Calculated properties

BiFeO3 [Pm-3m] by DFT-r2SCAN => magnetization M 0.71 μB/atom [lab value: BiFeO3 (perovskite): saturation moment per atom = 0.01 μB (in a saturating field, 5 K, weak ferromagnetism of canted antiferromagnet, epitaxial film, SQUID magnetometry)]
2H-ZnSe, +3% (0001) biaxial strain by DFT-PBE => calculated band-gap energy 0.99 eV [lab value: unstrained ZnSe (wurtzite, P63mc): band gap = 2.8 eV (300 K, direct)]
TiSiO<sub>4</sub> [C2, #5], +0.5% (001) biaxial strain by DFT-PBE => total energy per atom referenced to zero strain 0.428 meV per atom, mean biaxial stress (tension positive) 0.769 GPa
FeNi [Pm-3m, #221] by DFT-PBEsol => atomic volume 11.1 Å³/atom [lab value: FeNi (P4/mmm): volume = 11.49 Å³/atom (diffraction)]
AgNaHI [P4mm, #99] by revPBE => average electron effective mass 0.29 m₀
Ba2SrHf3O9 [Cmmm] by HSEsol => calculated band-gap energy 5.08 eV
ZrGeO<sub>4</sub> [I-4m2, #119] by DFT-PBEsol => formation enthalpy -2.53 eV/atom
Zn2PCl [P3m1] by DFT (LDA) => atomic volume 21.0 Å³/atom
Th2Zn17-type Th<sub>2</sub>Co<sub>17</sub>, -1.5% [11-20] uniaxial strain by DFT-PBEsol => magnetization M 1.21 μB/atom [lab value: unstrained Th2Co17 (Th2Zn17 type, R-3m): saturation moment per atom = 1.27 μB (0 K)]
CdMnTe<sub>2</sub> [Pm, #6] by DFT-r2SCAN => largest atomic spin magnetic moment 4.382 μ_B
Zr3Sn3N8 [R-3m] by DFT-PBEsol => atomic volume 13.4 Å³/atom
CSi<sub>2</sub>O<sub>6</sub> [C2, #5] by DFT-PBEsol => average electron effective mass 0.53 m₀
CuGaCl<sub>4</sub> [Cmmm, #65], at 8 GPa by MS2 => average electron effective mass 0.33 m₀
In3As2Sb [I-4m2] by DFT (LDA) => atomic volume 29.6 Å³/atom
1T-SnSe2 [P-3m1], +2% uniaxial strain along [1-100], other dimensions held by PBE+D3(BJ) => total energy per atom referenced to zero strain 3.130 meV per atom, σ (uniaxial, tension positive) 1.942 GPa
Mg2HfSnO6 [R3] by DFT-r2SCAN => calculated smallest valence-to-conduction band gap at the same k-point 4.740 eV